hybrid DFT (HSE06) gives AlRuTi6C4 [P-6m2] a computed band gap of 0.00 eV.
DD-r2SCANH predicts that Cs4AuI2Cl [P2/m] has a computed band gap of 5.33 eV.
HISS predicts that FePtNi10 [C2/m] has a computed band gap of 0.00 eV.
DFT (r2SCAN) gives ZnMg3O4 [Pm-3m] (ε_biax = +2% in the (001) plane) a computed band gap of 2.78 eV.
DFT-PBEsol predicts that Na2N3Br [P4/mbm] has a computed band gap of 3.01 eV.
MGGAC gives MgZr2ScN [P4/mmm] a computed band gap of 0.00 eV.
HSE03+SOC predicts that TaW3 [P2/m] has a computed band gap of 0.00 eV.
DD-RSH-CAM gives Ag2Na3H5 [C2/m] a computed band gap of 3.40 eV.
GW (G₀W₀@HSE06) predicts that SnRb2Br6 [I4/m] has a computed band gap of 3.78 eV.
hybrid DFT (HSE06) gives Co4P4Se3S [R3] a computed band gap of 1.75 eV.
hybrid DFT (HSE06) predicts that KRbO2 [C2/c] (+2.25% uniaxial strain parallel to [001]) has a computed band gap of 3.64 eV.
SOGGA11 predicts that InAl2As2Sb [Pm] (remark: doubtful: the gap is so narrow that the bands may be crossed or inverted) has a computed band gap of 0.04 eV.
hybrid DFT (HSE06) predicts that Sn2Pb2S3Se [R-3m] has a computed band gap of 0.22 eV.
Experiment gives AlGa2N3 (alloy, P63mc) a band gap of 4.09 eV (film, photoluminescence peak). hybrid DFT (HSE06) gives AlGa2N3 [P3m1] a computed band gap of 3.64 eV.
hybrid DFT (HSE06) predicts that Ca2SnGeTe4 [P2/m] has a computed band gap of 1.59 eV.
DSH predicts that TeSe3O8 [Ama2] (-3% uniaxial strain along [010]) has a computed band gap of 5.77 eV.
hybrid DFT (HSE06) gives SnIn2ZnN4 [I-4] a computed band gap of 0.80 eV.
HSEsol gives MgHgO2 [Pmmn] a computed band gap of 0.62 eV.
hybrid DFT (HSE06) gives Fr6H2BrCl3 [Cm] (ε_biax = +3% in the (100) plane) a computed band gap of 3.53 eV.
hybrid DFT (HSE06) predicts that SnHf3 [Pm-3n] (in the Nb3Sn lattice) has a computed band gap of 0.00 eV.
DFT-PBEsol predicts that FeCrV2 [Fm-3m] has a computed band gap of 0.00 eV.
M05-2X predicts that BiScBa2O6 [R-3] (ε_biax = -1% in the (0001) plane) has a computed band gap of 7.08 eV.
DFT-PBEsol gives WMg3N3 [Cmcm] a computed band gap of 0.00 eV.
HISS predicts that MgPb3Sn2Te6 [C2/m] has a computed band gap of 0.99 eV.
hybrid DFT (HSE06) predicts that ScAg2NaCl6 [R-3] (+1% uniaxial strain parallel to [1-100]) (remark: doubtful: the cell may not be fully relaxed) has a computed band gap of 4.65 eV.
DFT (r2SCAN) predicts that GaAlZnSe3Te [P1] has a computed band gap of 2.18 eV.
DFT (LDA) predicts that GaBP2 [P3m1] (ε_biax = -1.5% in the (0001) plane) has a computed band gap of 0.00 eV.
DFT-PBEsol predicts that Al9CuMo2 [P312] has a computed band gap of 0.00 eV.
r2SCAN+SOC gives Sc4P3Se [Pm-3m] a computed band gap of 0.00 eV.
BEEF-vdW gives Ag2Ni3Y [P6/mmm] a computed band gap of 0.00 eV.
hybrid DFT (HSE06) gives wurtz-stannite Cu2MnSiS4 a computed band gap of 2.52 eV.
optB86b-vdW predicts that Y2Ni2Ga [Immm] (+1.5% biaxial strain in the (001) plane) has a computed band gap of 0.00 eV.